r²SCAN run on trigonal NbZrBa2O6 in No. 147 finished: cell volume per atom = 15 A^3/atom
r2SCAN+rVV10 run on orthorhombic InKS2 in No. 19 finished: cell volume per atom = 28 A^3/atom; vs expt.: InKS2 (C2/c): volume 27.91 Å³/atom (diffraction)
r²SCAN run on monoclinic FeMn2N3 in No. 15 finished: cell volume per atom = 11 A^3/atom
r2SCAN+rVV10 run on triclinic MoBi30SbSe40S8 in No. 1 finished: cell volume per atom = 30 A^3/atom
r²SCAN run on Sc2Hf5Ti2N10 in Cmcm finished: cell volume per atom = 11 A^3/atom
r²SCAN run on rhombohedral Zr3ScC4 in No. 166 finished: cell volume per atom = 13 A^3/atom
r²SCAN run on Th4Ge3 in I-43d finished: cell volume per atom = 27 A^3/atom
r²SCAN run on hexagonal W3Al4N8 in No. 194 finished: cell volume per atom = 9 A^3/atom
r²SCAN run on orthorhombic In4IrSr in No. 51 finished: cell volume per atom = 24 A^3/atom
r2SCAN+rVV10 run on monoclinic MgLi2SiTe3Se in No. 8 finished: cell volume per atom = 28 A^3/atom
r²SCAN run on orthorhombic TiAlGaO5 in No. 62 finished: cell volume per atom = 12 A^3/atom
r2SCAN+rVV10 run on trigonal ZrHfSe2S2 in No. 156 finished: cell volume per atom = 24 A^3/atom
r²SCAN run on orthorhombic AgK2Sb in No. 63 finished: cell volume per atom = 34 A^3/atom; vs expt.: AgK2Sb (C2221): volume 33.97 Å³/atom (diffraction)
r²SCAN run on Chevrel-phase MgMo3Se4 in P-1 finished: cell volume per atom = 21 A^3/atom
r²SCAN run on orthorhombic Sc4GeTe3 in No. 65 finished: cell volume per atom = 24 A^3/atom
r²SCAN run on orthorhombic AlNiKH6 in No. 74 finished: cell volume per atom = 10 A^3/atom
revTPSS run on tetragonal PtRuCsGe2 in No. 119 finished: cell volume per atom = 25 A^3/atom
PBEsol run on hexagonal Co3W2Ge in No. 194 finished: cell volume per atom = 12 A^3/atom
HSE06 run on CuAl3P2Se2 in P-4m2 finished: cell volume per atom = 21 A^3/atom
r2SCAN+rVV10 run on monoclinic Sn2RbCsI6 in No. 11 finished: cell volume per atom = 44 A^3/atom
r²SCAN run on hexagonal Ti3Zr3BSb2 in No. 189 finished: cell volume per atom = 19 A^3/atom
r²SCAN run on tetragonal SnPt6Ti in No. 123 finished: cell volume per atom = 16 A^3/atom
r²SCAN run on rhombohedral Ta2TiN2 in No. 166 finished: cell volume per atom = 12 A^3/atom
r²SCAN run on CaThGe2 in Cmcm finished: cell volume per atom = 27 A^3/atom
r²SCAN run on tetragonal Sn9Ca4Te13 in No. 87 finished: cell volume per atom = 33 A^3/atom
r2SCAN+U run on YCrO3 in Pnma finished: cell volume per atom = 11 A^3/atom
r²SCAN run on rhombohedral Al3MgAg4O8 in No. 166 finished: cell volume per atom = 11 A^3/atom
r²SCAN run on orthorhombic Co3Lu2O7 in No. 58 finished: cell volume per atom = 12 A^3/atom
r2SCAN+rVV10 run on monoclinic CrTe3O12 in No. 4 finished: cell volume per atom = 12 A^3/atom
r2SCAN+rVV10 run on orthorhombic VNbO2F6 in No. 38 finished: cell volume per atom = 12 A^3/atom
r2SCAN+rVV10 run on CsPaS3 in Pm-3m finished: cell volume per atom = 29 A^3/atom
HSE06 run on Ba4AgCu3S4F4 in P-42m finished: cell volume per atom = 20 A^3/atom